{"formula": "Bi1 Sb1 Se4 Sn1", "sg": "#160", "xc": "HSE", "theoretical direct band gap [eV]": 0.407}
{"formula": "Pd1 Te2", "sg": "#194", "xc": "rev-vdW-DF2", "ρ [g/cm³]": 7.787, "mean nearest-neighbour distance [Å]": 2.734, "unit-cell edge length a [Å]": 3.875, "cell parameter along the c axis [Å]": 11.86, "minimum nearest-neighbour distance for Pd [Å]": 2.734, "experiment": "Pd1 Te2 (Cd(OH)2 (C6) type, P-3m1): density = 8.3 g/cm³ (single crystal, X-ray density)"}
{"formula": "Co3 Ge2 Si1 Ti3", "sg": "#174", "xc": "LDA", "remark": "doubtful: it includes the strain energy of another functional's geometry", "ΔH_f [eV/atom]": -0.8}
{"formula": "BaZrO2", "sg": "R3m", "case": "-1% uniaxial strain along [0001]", "xc": "GGA-PBE", "average Fermi velocity [10⁵ m/s]": 1.767, "strain energy [meV/atom]": 0.638, "applied uniaxial stress (σ > 0 for tension) [GPa]": -0.797}
{"formula": "I2 N2 Nb1 W1", "sg": "#8", "xc": "PBE+D3(BJ)", "density of states within about 0.2 eV of the Fermi energy [states/eV per atom]": 0.322}
{"formula": "Se1 Sn3 Te2", "sg": "#164", "case": "-2.25% (0001) biaxial strain, out-of-plane dimension fixed", "xc": "PET-OMAD-S (machine-learned potential)", "remark": "without LO-TO splitting", "top zone-centre optical mode [cm^-1]": 146}
{"formula": "Nb1 O8 Ta1 Y2", "sg": "#5", "xc": "PW91", "mean atomic volume [Å3/atom]": 13}
{"formula": "O8 Ta2 Ti1 Zr1", "sg": "#25", "xc": "MACE-MPA-0 (machine-learned potential)", "remark": "without LO-TO splitting", "top zone-centre optical mode [cm^-1]": 630}
{"formula": "O4 Sc1 Ta1", "sg": "#65", "case": "(100)-plane biaxial strain: -2%", "xc": "GGA-PBE", "theoretical direct band gap [eV]": 2.646}
{"formula": "Re1 W1", "sg": "#65", "case": "(100)-plane biaxial strain: -1%", "xc": "SevenNet-l3i5 (machine-learned potential)", "remark": "without LO-TO splitting", "top zone-centre optical mode [cm^-1]": 222}
{"formula": "Cd1 O2 Se1 V1", "sg": "#123", "xc": "GGA-PBEsol", "density of states within about 0.2 eV of the Fermi energy [states/eV per atom]": 0.374, "spin polarization P close to the Fermi level [%]": 58.14, "max. atomic spin moment m_s [Bohr magnetons]": 0.598}
{"formula": "defect chalcopyrite CdGa₂Te₄", "sg": "#82", "case": "uniaxial [001] strain of -0.75%", "xc": "SevenNet-0 (machine-learned potential)", "strain energy [meV/atom]": 0.122, "applied uniaxial stress (σ > 0 for tension) [GPa]": -0.154}
{"formula": "Ca3 F8 Zn1", "sg": "#65", "case": "(100)-plane biaxial strain: -3.6%", "xc": "HSE", "theoretical direct band gap [eV]": 8.146}
{"formula": "Hg1 Se1 Te7 Zn7", "sg": "#6", "xc": "GGA-PBEsol", "electron effective mass m* [m0]": 0.07}
{"formula": "Pb1 S2 Sn1", "sg": "#99", "xc": "rev-vdW-DF2", "remark": "doubtful", "cell parameter along the c axis [Å]": 4.071}
{"formula": "Co3 Pd1", "sg": "#187", "xc": "EAM (force field)", "bulk modulus [GPa]": 178}
{"formula": "In1 O3 Sc1", "sg": "#156", "case": "(112̄0)-plane biaxial strain: +2.4%", "xc": "GGA-PBEsol", "mean atomic volume [Å3/atom]": 12}
{"formula": "Ag1 S1 Sc1 Se1", "sg": "#9", "xc": "PET-OMat-S (machine-learned potential)", "ΔH_f [eV/atom]": -1.1}
{"formula": "Pt2 Si3", "sg": "#194", "xc": "GGA-PBE", "unit-cell edge length a [Å]": 3.939, "cell parameter along the c axis [Å]": 12.09, "ρ [g/cm³]": 9.699, "mean nearest-neighbour distance [Å]": 2.478, "shortest Pt nearest-neighbour distance [Å]": 2.434, "distance from platinum to the furthest atom in its first coordination sphere [Å]": 2.731, "experiment": "Pt2 Si3 (P63/mmc): a = 3.841, c = 11.924 Å (film, X-ray diffraction)"}
{"formula": "Ge3 N8 Sn3", "sg": "#5", "case": "uniaxial [100] strain of +1%", "xc": "r²SCAN", "distance from tin to the furthest atom in its first coordination sphere [Å]": 2.072, "mean lateral strain ε_lat [%]": -0.241}
{"formula": "Sn1 Te8 W1 Zr2", "sg": "#156", "xc": "rev-vdW-DF2", "ΔH_f [eV/atom]": -0.4}
{"formula": "B₂O₃-I", "xc": "PET-OMAD-S (machine-learned potential)", "mean atomic volume [Å3/atom]": 9, "experiment": "volume = 9.05 Å³/atom (diffraction)"}
{"formula": "Ge3 Si5 Ti8", "sg": "#6", "xc": "GGA-PBE", "ΔH_f [eV/atom]": -0.6}
{"formula": "SnSi2Ge3", "sg": "P3m1", "case": "-0.5% biaxial strain in the (0001) plane", "xc": "PET-OMAD-S (machine-learned potential)", "mean atomic volume [Å3/atom]": 23}
{"formula": "Al3 Ni2 Rh1", "sg": "#123", "xc": "r²SCAN", "density of states within about 0.2 eV of the Fermi energy [states/eV per atom]": 0.361}
{"formula": "zinc-blende InP", "case": "uniaxial [001] strain of +2.4%", "xc": "rSCAN", "remark": "without LO-TO splitting", "top zone-centre optical mode [cm^-1]": 296, "experiment": "unstrained InP (zinc blende, F-43m): highest zone-centre phonon = 302 cm⁻¹ (confocal micro-Raman)"}
{"formula": "Hf1 O8 Ti2 Zr1", "sg": "#89", "xc": "SCAN", "electron effective mass m* [m0]": 3.27}
{"formula": "C4 Nb2 Ta1 W1", "sg": "#25", "xc": "r²SCAN", "density of states within about 0.2 eV of the Fermi energy [states/eV per atom]": 0.584}
{"formula": "perovskite-type RbNbO3", "sg": "Amm2", "xc": "LDA", "theoretical energy band gap [eV]": 2.1}
{"formula": "Ca2 I1 N1", "sg": "#166", "case": "-3% strain along the [112̄0] axis, no transverse cell relaxation", "xc": "PBEsol+D3(BJ)", "theoretical energy band gap [eV]": 1.9}
{"formula": "Al1 C3 Ta4", "sg": "#194", "case": "(0001)-plane biaxial strain: +2.4%", "xc": "GGA-PBEsol", "theoretical energy band gap [eV]": 0.0, "experiment": "unstrained Al1 C3 Ta4 (β, P63/mmc): band gap = 0 eV (metallic, no gap)"}
{"formula": "Al1 In1 O3", "sg": "#161", "case": "(0001)-plane biaxial strain: +3%", "xc": "PBE0@PBE", "theoretical direct band gap [eV]": 4.155}